DFT results

indium niobium sulfide (InNb₃S₆) (P6̄2m) / r²SCAN / root-mean-square band velocity at EF: 3.40 10⁵ m/s
MgPd3O7 (P-1) / r²SCAN / net magnetization: 0.0 μB per atom
MnGeTe₂ (R3̄m) / r²SCAN / net magnetization: 0.0 μB per atom
α-Al2O3 (R-3c) / r²SCAN / lattice thermal conductivity along the most conductive direction at 300 K (BTE, r2SCAN): 38.19 W/(m·K)
BaAu₁₁Sn intermetallic (C2/m) / r²SCAN / computed band-gap energy: 0.0 eV
barium bismuth oxide (Ba₃Bi₄O₁₂) (Im3̄m) / GGA-PBEsol / ρ: 7.67 g/cc / decomposition energy (negative if stable): 22 meV per atom / density of states at the Fermi level: 0.09 per eV per atom
sodium manganese aluminum fluoride (Na₅Mn₂AlF₁₂) (P2₁/c) / r²SCAN+U, with HSE06's ε∞ / highest Γ-point phonon frequency including LO–TO splitting: 665 cm^-1 / polar coupling factor 1/ε(∞) − 1/ε(0): 0.404
Zr₂CuAu₃ intermetallic (P4mm) / a learned potential, on a structure that the potential relaxed and DFT didn't / mean atomic volume of the structure optimised with a machine-learned potential and not with DFT: 17.45 Å³ per atom / E_f (MLIP energy and geometry, not DFT-relaxed): -0.487 eV atom⁻¹ / machine-learned force field energy above the hull of competing phases (MLFF-optimised geometry, not optimised by DFT): 46 meV per atom
sodium niobium sulfide (NaNbS₂) (P6₃/mmc) / r²SCAN+rVV10 / atomic volume: 18 Å³ per atom [measured: volume 17.81 Å³/atom (diffraction)]
WC-type OsB (112̄0) surface / r²SCAN / E_surf: 3.6 J/m2
scandium vanadium boride (ScV₃B₈) (P6/mmm) / r²SCAN / bulk modulus B0: 266 GPa
BaBeSiSe₄ (111) surface (Ama2) / r²SCAN / E_surf: 0.4 J/m2